With DFT (PBEsol), we obtain for a (010)-oriented surface of MnP-type PtSi (film 9.1 angstroms in thickness) an E_vac − E_F of 5.01 eV. Measurements on PtSi (Pnma) find a work function of 5.4 eV (approximate mid-value of reported values).
Calculations on the (100) surface of Li2Mg (Cmcm) (12.2 Å film) with DFT (PBEsol) yield an E_vac − E_F of 3.43 eV.
With DFT (PBEsol), we obtain for a (100) surface slab of NaGa₄ (around 8 angstroms thick, outermost gallium swapped out for aluminum) an E_vac − E_F of 3.86 eV.
Calculations on a nanosheet of NbSe₂ with DFT (PBEsol) yield an E_vac − E_F of 5.57 eV.
Calculations on the (110) surface of rock-salt TaC (Fm-3m) (14.1 Å film) with DFT (r2SCAN) yield an E_vac − E_F of 3.98 eV. Experiment gives TaC (Fm-3m) a work function of 3.8 eV.
Calculations on a (001)-oriented surface of Ru₂Rh (C2/m) (film 6.1 angstroms in thickness) with DFT (PBEsol) yield an E_vac − E_F of 5.02 eV.
Calculations on a (001)-oriented surface of B27 TiSi (film 7.4 angstroms in thickness) with DFT (PBEsol) yield an E_vac − E_F of 4.12 eV.
Calculations on a (010)-oriented surface of HfTiSi₄ (Amm2) (film 3.6 angstroms in thickness) with DFT (PBEsol) yield an E_vac − E_F of 4.62 eV.
With DFT-LDA, we obtain for the (100) surface of RuCoNiCu (I-4m2) (7.1 Å film) an E_vac − E_F of 5.32 eV.
Calculations on the (001) surface of NiAl (P213) (4.6 Å film) with DFT (PBE) yield an E_vac − E_F of 4.49 eV. In experiments on NiAl (CsCl structure (B2), Pm-3m), the work function is 4.81 eV ((110) face, photoemission low-energy cutoff).
Calculations on a (110)-oriented surface of CsCl-type TiFe (film 4.1 angstroms in thickness) with WC yield an E_vac − E_F of 4.34 eV.
With DFT (r2SCAN), we obtain for Se incorporated on the S sublattice (next to 2 Hf and 2 Te) in a sheet of Hf₂Te₃S₃ (dopant: Se, 8.33%) (remark: doubtful) an E_vac − E_F of 4.88 eV.
With DFT (PBE), we obtain for the (010) surface of TaNbP2 (Imm2) (6.6 Å film) an E_vac − E_F of 4.88 eV.
With DFT (PBEsol), we obtain for a (0001)-oriented surface of dhcp Co (film 9.9 angstroms in thickness) an E_vac − E_F of 5.22 eV. In the lab, Co (hcp, P63/mmc) shows a work function of 5.1 eV ((0001) face, 300 K, photoemission).
Calculations on the (100) surface of HfCoNiSi2 (I-4m2) (7.5 Å film) with RPBE yield an E_vac − E_F of 4.06 eV.
Calculations on the (100) surface of Ni3Fe (Pmmn) (6.0 Å film) with DFT (PBEsol) yield an E_vac − E_F of 5.15 eV.